Simulation summary

compound  symmetry  system  theory  remark  result  measured
Mg6SeTe5  R3  -  PBEsol+D3(BJ)  -  hole conductivity effective mass (directional harmonic mean) 0.464 mₑ  -
BFCl2  Cmcm  at 3 GPa  rVV10  -  lowest ω$_{opt}$(Γ) (< 0 if imaginary) 59.54 1/cm  -
half-Heusler IrSbZr  -  -  PBEsol  -  incompressibility 165 GPa  -
AlCoSi  No. 11  -  HSE06  without LO-TO splitting  highest Γ-point phonon frequency 463 1/cm  -
MgO$_6$Sc$_2$Si  No. 146  -  MGGAC  -  hole conductivity effective mass (directional harmonic mean) 2.107 mₑ  -
WIr3  Pm-3m  -  PBEsol  -  mean atomic volume 14.4 Å³ per atom  WIr3 (P63/mmc): volume 14.35 Å³/atom (diffraction)
Al$_2$TaW  No. 65  in the TiTaAl$_2$ lattice  PBEsol  -  calculated bandgap energy 0.00 eV  -
O$_6$Ru$_2$Sr  No. 162  -  PBEsol+DMFT  -  maximum dynamically screened moment of a d shell in the paramagnetic state 0.808 Bohr magnetons; maximum instantaneous local moment of a d shell 1.862 Bohr magnetons; ratio of the quasiparticle effective mass to the band mass 1.962  -
CsScO2  P4/nmm  -  r2SCAN  -  lowest ω$_{opt}$(Γ) (< 0 if imaginary) 62.24 1/cm; lattice thermal conductivity at 300 K, averaged over x, y and z 4.574 W/m-K; lattice thermal conductivity perpendicular to the c axis at 300 K 6.022 W/m-K; mean κ$_{lat}$ of the monoisotopic crystal at T = 300 K 4.583 W/m-K  -
Ca$_3$STe$_2$  No. 164  -  MS-B86bl  -  formation enthalpy -1.81 eV per atom  -
As$_2$BrCa$_4$H  No. 166  -  rSCAN  -  formation enthalpy -1.39 eV per atom  -
N$_5$Nb$_2$Ta$_2$Ti  No. 156  in the TiNb$_2$Mo$_2$N$_5$ lattice  r2SCAN  -  average nearest-neighbor distance 2.183 Å; mean Ta-site bond distance (CN = 6) 2.194 Å  -
Cs$_3$RbSe$_2$  No. 115  -  HSE06  -  calculated bandgap energy 2.56 eV  -
NiRu$_2$  No. 164  -  MS2  -  near-Fermi-level density of states (DOS, window half-width ≈ 0.2 eV) 1.369 states/eV per atom; mean carrier speed at the Fermi energy 3.688 10⁵ m/s  -
PdSi$_2$Ti$_2$  No. 71  -  PBEsol  -  incompressibility 167 GPa  -
D022 NbAl3  I4/mmm  -  PBEsol+SOC  -  near-Fermi-level density of states (DOS, window half-width ≈ 0.4 eV) 0.176 states/eV per atom  -